Calculated properties

When neutral Vac(Hf) (site 1 of 2) in hafnium monocarbide in P63mc, hexagonal (32-atom supercell) is calculated with revPBE (remark: doubtful: the moment doesn't fit the electron count, so bands are partly filled on this k-mesh), the total magnetic moment per cell is 1.124 μ_B and the largest atomic spin magnetic moment is 0.307 μ_B. When PdAsP in Cc, monoclinic is calculated with PET-OMat-S (machine-learned potential), the compression modulus is 91 GPa. We ran r²SCAN+rVV10 on WMoSe4 in Pmma and found that its ΔHf is -0.69 eV/atom. We ran r²SCAN on C(N) (next to 6 Nb) in TaNb3N4 in Cm, monoclinic (site fraction 1/12) and found that its density of states within about 0.4 eV of the Fermi energy is 0.252 states/eV per atom. When MgZnF4 in Cmmm, orthorhombic is calculated with SevenNet-l3i5 (machine-learned potential) (remark: without LO-TO splitting), the highest Γ-point phonon frequency is 489 1/cm. When C40 NbSi2 in P6222 is calculated with DFT-LDA, the density of states within about 0.2 eV of the Fermi energy is 0.393 states/eV per atom. When the (10-10) face of Ta2NbC3 in P-3m1, trigonal (10.9 Å thick) is calculated with GGA-PBEsol, the density of states within about 0.2 eV of the Fermi energy is 0.409 states/eV per atom. When the (11-20) face of InGaS3 in R3c, rhombohedral (9.5 Å thick) is calculated with PBEsol+D3(BJ) (remark: doubtful: it includes the strain energy of another functional's geometry), the surface energy σ is 0.85 J m-2. When HInO2 (Pmn21) is measured, the optical gap is 3.7 eV (at an unstated temperature, by diffuse reflectance, on a powder). When the (110) face of HInO2 in Pmn21, orthorhombic (13.6 Å thick) is calculated with HSE06@PBE, the computed direct band gap is 2.837 eV. When Ru3PtO8 in Cmmm, orthorhombic is calculated with SevenNet-l3i5 (machine-learned potential), the compression modulus is 243 GPa. We ran GGA-PBEsol on the (100) face of η2-AlCu (15.7 Å thick) and found that its work function φ is 4.05 eV. When a sheet of CrSiTe3 in R-3 (2 layers) is calculated with WC, the ionisation energy is 5.03 eV. We ran GGA-PBE on the (100) face of hafnium titanate in P-421m, tetragonal (9.5 Å thick) and found that its ionisation energy is 7.53 eV. We ran GGA-PBEsol on ScVGe2Si2 in Amm2, orthorhombic and found that its ΔHf is -0.41 eV/atom. We ran DFT-LDA on the (11-20) surface of WC-type NbN in P-6m2 (11.7 Å film) and found that its surface energy σ is 3.39 J m-2. We ran DFT-LDA on Sn2PbSi5 in Pm, monoclinic and found that its alloy formation enthalpy from the R3m parent compounds SnSi3 and SnPb3 is 71.42 meV atom⁻¹. When C(P) (site 2 of 2) in Ga5P2As3 in R3m, rhombohedral (site fraction 1/8) is calculated with PET-MAD-S 1.6+D3(BJ) (machine-learned potential), the substitution energy E_sub is 2.66 eV. When neutral Vac(Ba) (site 1 of 2) in Ba3ZrHf2O9 in P4/mmm, tetragonal (30-atom cell, chemical potentials of the pure elements) is calculated with GGA-PBEsol, the defect formation energy is 9.00 eV. We ran PBE+rVV10L on As(S) (site 1 of 2) in molybdenum sulfide selenide in P-3m1, trigonal (site fraction 1/12) (remark: doubtful: it includes the strain energy of another functional's geometry) and found that its substitution energy E_sub is 1.76 eV. We ran MACE-MPA-0 (machine-learned potential) on NbWSi4 in C2/m and found that its ΔHf is -0.42 eV/atom. We ran GGA-PBEsol on neutral C(i) in Sr2TiNbO6 in P4/mmm, tetragonal (30-atom supercell) and found that its density of states within about 0.4 eV of the Fermi energy is 0.155 states/eV per atom. We ran GGA-PBE on the (001) surface of AlN in Fm-3m (4.0 Å film) (remark: doubtful: it includes the strain energy of another functional's geometry) and found that its surface energy σ is 1.24 J m-2. We ran GGA-PBE on the (010) surface of TaNb in Cmmm (9.3 Å film) and found that its density of states within about 0.2 eV of the Fermi energy is 1.291 states/eV per atom. When neutral Vac(O) (site 2 of 8) in Si3GeO8 in P1, triclinic (24-atom supercell) is calculated with HSE06@PBE, the computed largest spacing between adjacent energy levels near the Fermi level is 5.897 eV and the computed HOMO-LUMO gap is 5.897 eV.